{"compound": "3R-WSe2", "method": "rev-vdW-DF2", "calculated E_g (direct) [eV]": 1.613, "measured": "WSe2 (P63/mmc): smallest direct gap = 1.69 eV (as the energy of the A exciton, extrapolated to 0 K, by reflectance contrast spectroscopy, on a flake 20 nm thick)"}
{"compound": "orthorhombic magnesium zirconium oxide (MgZr2O5)", "space_group": "Cmcm", "method": "DFT (PBE)", "remark": "doubtful", "harmonic mean of the directional hole effective masses [m_0]": 1.201}
{"compound": "rhombohedral lead zirconium tin oxide (Pb2ZrSnO6)", "space_group": "R3m", "method": "r2SCAN meta-GGA", "harmonic mean of the directional hole effective masses [m_0]": 0.831}
{"compound": "hexagonal Na6SbBi", "space_group": "P-6m2", "system": "+2% axial strain in the [0001] direction", "method": "DFT-LDA", "V/N [Å3/atom]": 28.6}